Calculated properties

r2SCAN+U run on K3FeF6 [R-3] finished: formation energy per atom = -2.94 eV/atom
r2SCAN+rVV10 run on CsInI2 [Amm2] finished: volumetric mass density = 4.94 g/cm3, formation energy with respect to competing phases = 46 meV atom⁻¹, cohesive energy per atom = 2.70 eV/atom
r2SCAN+D4 run on SCl2 [P21] finished: formation energy per atom = -0.21 eV/atom
PBE run on TlOCN [Ima2] finished: cell volume per atom = 19.5 Å3/atom
r2SCAN+rVV10 run on LaPaSe4 [P2/m] finished: cell volume per atom = 32.3 Å3/atom
r2SCAN run on OsNb4N3H2 [P-6m2] finished: volumetric mass density = 10.01 g/cm3, formation energy with respect to competing phases = 53 meV atom⁻¹, cohesive energy per atom = 6.12 eV/atom, DOS at the Fermi level = 0.10 per eV per atom
DD-r2SCANH with spin-orbit coupling run on BiZn2O2(PO4) [Pnma] finished: DD-r²SCANH direct–fundamental gap difference E_g,dir − E_g = 0.11 eV
HSE06+D3 run on K2PdCl4 [P4/mmm] finished: calculated direct gap E_g^dir = 3.16 eV, volumetric mass density = 2.80 g/cm3, formation energy with respect to competing phases = -48 meV atom⁻¹; vs measured: optical gap 1.83 eV (single crystal, 8 K, optical absorption), density 2.7 g/cm³
HSE06 run on BaCaBe4N4 [P4/mcc] finished: calculated direct gap E_g^dir = 3.00 eV
HSE06 run on K2ZnMnF6 [Fm-3m] finished: calculated direct gap E_g^dir = 4.57 eV
r2SCAN run on Na2RuVO6 [Fm-3m] finished: maximum local magnetic moment = 1.04 Bohr magnetons, μ_0M = 0.00 T, magnitude of the spin polarisation P at the Fermi energy = 0.0 %, energy of the lowest non-ferromagnetic order relative to the ferromagnetic state = -144.6 meV per magnetic atom
r2SCAN run on ScTaO4 [Pnc2] finished: volumetric mass density = 6.89 g/cm3, formation energy with respect to competing phases = 17 meV atom⁻¹, cohesive energy per atom = 7.36 eV/atom
r2SCAN+rVV10 run on PaCCl3 [P-1] finished: formation energy per atom = -1.60 eV/atom
r2SCAN run on Mg2Pd3AgCd2 [P4/mmm] finished: volumetric mass density = 8.68 g/cm3, formation energy with respect to competing phases = 1 meV atom⁻¹, cohesive energy per atom = 3.08 eV/atom, DOS at the Fermi level = 0.34 per eV per atom
r2SCAN+rVV10 run on Hg2GeF6 [P-1] finished: net spin moment = 0.00 μB/atom
PBE run on URu3Si2 [P6/mmm] finished: volumetric mass density = 10.32 g/cm3, formation energy with respect to competing phases = 92 meV atom⁻¹, cohesive energy per atom = 6.43 eV/atom, DOS at the Fermi level = 1.09 per eV per atom
r2SCAN run on TiMnRh2 [P4/mmm] (remark: the magnetic order is undecided) finished: maximum local magnetic moment = 4.07 Bohr magnetons, μ_0M = 0.00 T, magnitude of the spin polarisation P at the Fermi energy = 0.0 %, energy of the lowest non-ferromagnetic order relative to the ferromagnetic state = -3 meV per magnetic atom
r2SCAN run on Sr4FeIrO8 [Cmmm] (remark: the magnetic order is undecided) finished: net spin moment = 0.50 μB/atom
r2SCAN+rVV10 run on Cs3SbS2F4 [P3m1] finished: calculated direct gap E_g^dir = 2.07 eV
r2SCAN run on LaPtP [P6_3/mmc] finished: formation energy per atom = -1.55 eV/atom
PBE run on LaCo4Si2B2 [P-4] finished: formation energy per atom = -0.39 eV/atom
PBE run on Th4Pd5Bi [Immm] finished: net spin moment = 0.00 μB/atom
r2SCAN run on Lu2Pd2Tl [P4/mbm] finished: formation energy per atom = -0.81 eV/atom
r2SCAN run on Y7Sc2P [R-3m] finished: cell volume per atom = 30.4 Å3/atom
r2SCAN run on CrAu2 [C2/m] finished: volumetric mass density = 14.75 g/cm3, cohesive energy per atom = 3.55 eV/atom, DOS at the Fermi level = 0.37 per eV per atom
PBE run on Fe4Co3Ge [R-3m] finished: net spin moment = 1.82 μB/atom
r2SCAN run on LiFeS2 [P3m1] finished: volumetric mass density = 2.65 g/cm3, cohesive energy per atom = 3.86 eV/atom
r2SCAN+D4 run on LaTeI [R-3m] finished: cell volume per atom = 41.7 Å3/atom
r2SCAN+U run on MnOs2O6 [P312] finished: volumetric mass density = 9.34 g/cm3, DOS at the Fermi level = 0.26 per eV per atom
r2SCAN+rVV10 run on Fr2CuVS4 [Fddd] finished: net spin moment = 0.00 μB/atom
r2SCAN+rVV10 run on NaInTe2 [R-3m] finished: net spin moment = 0.00 μB/atom
HSE06 run on KPdRhF6 [P4mm] finished: volumetric mass density = 4.23 g/cm3